rhombohedral Mn₄Se₈Y in R-3m, #166 by DFT-r2SCAN → atomic volume 24.4 Å³ per atom
Ir2ZnAl in Fm-3m by DFT-r2SCAN → atomic volume 13.4 Å³ per atom
tetragonal AlInLi₂Te₄ in I-4, #82 by r2SCAN+rVV10 → atomic volume 31.1 Å³ per atom
cubic CoCuNiSi in F-43m, #216 by DFT-r2SCAN → atomic volume 10.8 Å³ per atom
orthorhombic BaK₂MgSb₂ in Pmc2₁, #26 by r2SCAN+rVV10 → atomic volume 35.4 Å³ per atom
Sr3CrN4 in Pbca by DFT-r2SCAN → atomic volume 17.1 Å³ per atom; vs experiment: volume 17.02 Å³/atom (293 K, diffraction)
trigonal GeH₂Pa₂Sb in P-3m1, #164 by DFT-r2SCAN → atomic volume 18.1 Å³ per atom
triclinic C₁₂H₁₈Cl₂N₂O₂ in P-1, #2 by r2SCAN+rVV10 → atomic volume 9.3 Å³ per atom; vs experiment: volume 9.98 Å³/atom (298 K, diffraction)
orthorhombic AlCrTa in Amm2, #38 by DFT-r2SCAN → atomic volume 14.7 Å³ per atom
rhombohedral Cl₆Cs₄Ra in R-3c, #167 by r2SCAN+rVV10 → atomic volume 39.2 Å³ per atom
KInCl4 in Pnna by r2SCAN+rVV10 → atomic volume 29.6 Å³ per atom
ScPtIn5 in P4/mmm by DFT-r2SCAN → atomic volume 22.4 Å³ per atom
rhombohedral Sm₂Zn₁₇ in R-3m, #166 by DFT-r2SCAN → atomic volume 15.7 Å³ per atom; vs experiment: volume 16.31 Å³/atom (diffraction)
HfZr3Sn2N2 in P3m1 by DFT-r2SCAN → atomic volume 17.1 Å³ per atom
tetragonal Pd₆YZn in P4/mmm, #123 by DFT-r2SCAN → atomic volume 15.9 Å³ per atom
triclinic MnNaS₃Ti in P-1, #2 by DFT-r2SCAN → atomic volume 19.8 Å³ per atom
tetragonal BiSc₂Sn₃ in I4₁/amd, #141 by DFT-r2SCAN → atomic volume 24.7 Å³ per atom
monoclinic Bi₄Pd₂Rh in C2/m, #12 by DFT-r2SCAN → atomic volume 24.0 Å³ per atom
tetragonal InLaOSe₂ in P4/nmm, #129 by DFT-r2SCAN → atomic volume 23.1 Å³ per atom
Y3BS6 in Cmc21 by DFT-r2SCAN → atomic volume 21.6 Å³ per atom
TeO3 in P6322 by DFT-r2SCAN → atomic volume 11.0 Å³ per atom; vs experiment: TeO3 (R-3c): volume 11.27 Å³/atom (diffraction)
tetragonal GaNbV₂ in P4/mmm, #123 by DFT-r2SCAN → atomic volume 15.2 Å³ per atom
tetragonal AlCu₂GaLa in I-4m2, #119 by DFT-r2SCAN → atomic volume 18.4 Å³ per atom
orthorhombic MnN₆Th₃ in Cmc2₁, #36 by DFT-r2SCAN → atomic volume 15.4 Å³ per atom